DFT results

Within r2SCAN, the (11-20) surface of AlBN2 (P3m1) (5.7 Å film) is found to have a computed Eg of 2.92 eV.

Within rev-vdW-DF2, ZrBr (R-3m) is found to have a computed Eg of 0.00 eV.

Within HSE06, the ordered Mg0.5Zn0.5O(11-20) surface (P3m1, #156) (9.8 Å thick film) is found to have a computed Eg of 3.77 eV. Measurements on Mg0.5Zn0.5O (alloy) find a band gap of 4.5 eV (film).

Within PBE, the CoFe(100) surface (Cmmm, #65) (8.5 Å thick film) is found to have a computed Eg of 0.00 eV. As measured, bulk CoFe (phase not stated) has a band gap of 0 eV (metallic, no gap).

Within LDA, the LiSrSb(010) surface (Pnma, #62) (4.7 Å thick film) is found to have a computed Eg of 0.72 eV.

Within PBEsol, the (010) surface of Nb3CN2 (Amm2) (13.7 Å film) is found to have a computed Eg of 0.00 eV.

the monoclinic GaAlO3(100) surface (C2/m, #12) (11.7 Å thick film) was studied in PBEsol, where its computed Eg equals 3.12 eV. In experiments on GaAlO3 (alloy, R-3c), the band gap is 6.45 eV (film, XPS energy-loss onset).

orthorhombic iron disulfide was studied in PBE, where its computed Eg equals 0.98 eV.

the gold(111) surface (14.2 Å thick film) was studied in PBEsol+D3(BJ), where its computed Eg equals 0.00 eV. Measurements on bulk Au (Fm-3m) find a band gap of 0 eV (a metal, no gap).

Within HSE06@PBE, cubic potassium antimonide is found to have a computed Eg of 1.46 eV. In experiments on K3Sb (Fm-3m), the band gap is 1.4 eV (cubic, p-type photocathode).

IrRu3Se8 (R-3, #148) was studied in SCAN, where its computed Eg equals 0.00 eV.

YGaO3 (R3c) was studied in PBE0@PBE, where its computed Eg equals 5.73 eV.

Within r2SCAN, the CuAl3(010) surface (C2/m, #12) (8.3 Å thick film) is found to have a computed Eg of 0.00 eV.

The (001) surface of Cu3Zn2 (Immm) (6.7 Å film) was studied in PBEsol, where its computed Eg equals 0.00 eV.

the ordered AlP0.2As0.8(11-20) surface (R3m, #160) (8.0 Å thick film) was studied in HSE06, where its computed Eg equals 1.88 eV.

Within HSE06@PBE, the Al6P2As3Sb(010) surface (Cm, #8) (12.1 Å thick film) is found to have a computed Eg of 2.06 eV.